Sn<sub>3</sub>GeSi<sub>2</sub>N<sub>8</sub> (No. 6) / SevenNet-0 (machine-learned potential) / lowest optical phonon at the zone centre (negative if imaginary) 70.00 cm⁻¹
Ta2TiCo9 (P-3m1), -1.2% uniaxial strain along [0001] / PBE / lattice constant a 5.126 Å / lattice constant c 6.182 Å / density 11.10 g/cm³ / mean distance to the nearest neighbour 2.523 Å / shortest distance from Ti to its first shell of neighbours 2.515 Å / longest distance from Ti to its first shell of neighbours 2.563 Å
Cd<sub>7</sub>ZnS<sub>4</sub>Te<sub>4</sub> (No. 160), ε_[0001] = +2%, uniaxial / PBE / theoretical band gap 0.00 eV
GdNi<sub>4</sub>Pb<sub>2</sub> (No. 140) / PBE+U / formation energy -0.10 eV per atom
zinc-blende GaN (No. 216), biaxially strained by +2% in the (001) plane / PBEsol / density 6.008 g/cm³ / mean distance to the nearest neighbour 1.960 Å / shortest distance from Ga to its first shell of neighbours 1.960 Å / longest distance from Ga to its first shell of neighbours 1.960 Å / strain normal to the (001) plane -2.237 %; vs experiment: unstrained GaN (zincblende, F-43m): density 6.095 g/cm³
Hf<sub>2</sub>S<sub>3</sub>Se, sheet / HSE06@PBE / theoretical band gap 1.86 eV
NbReS<sub>4</sub> (No. 187) / LDA (remark: doubtful: it includes the strain energy of another functional's geometry) / formation energy -0.86 eV per atom
rock-salt LuSe (Fm-3m) / LDA / density of states at the Fermi level 0.455 states/eV per atom / mean Fermi velocity 8.982 10⁵ m/s
LaAu (No. 63), P = 1 GPa / SevenNet-l3i5 (machine-learned potential) / volume 27.7 Å³ per atom
hexagonal Pd<sub>2</sub>Si, P = 5 GPa / PET-MAD-S 1.6 (machine-learned potential) / volume 13.7 Å³ per atom; vs experiment: Pd2Si (P-62m) at ambient pressure: volume 13.94 Å³/atom (diffraction)
MoSeTe, sheet / HSE06@PBE / electron affinity 3.30 eV
InGa<sub>3</sub>N<sub>4</sub> (No. 8), biaxially strained by +1% in the (100) plane / LDA / electron effective mass 0.10 electron masses
K<sub>2</sub>CoO<sub>2</sub> (No. 14) / PBE+U / theoretical gap between filled and empty bands at the mesh's k-points, which can be wider than the band gap (0 if under 0.1 eV) 2.19 eV
La<sub>2</sub>ZnTiO<sub>6</sub> (No. 225) / SevenNet-l3i5 (machine-learned potential) / bulk modulus 170 GPa
stishovite (SiO<sub>2</sub>) (No. 136), P = 5 GPa / PBEsol / lattice constant a 4.166 Å / lattice constant c 2.674 Å / density 4.298 g/cm³ / mean distance to the nearest neighbour 1.762 Å / mean distance from the Si site to its 6 nearest neighbours 1.774 Å; vs experiment: SiO2 (stishovite, P42/mnm) at ambient pressure: a = 4.179, c = 2.665 Å (298 K, X-ray diffraction), density 4.287 g/cm³ (X-ray density)
Cu<sub>2</sub>NiSn (No. 216), P = 10 GPa / r²SCAN / density of states within about 0.2 eV of the Fermi level 0.333 states/eV per atom / mean Fermi velocity 9.487 10⁵ m/s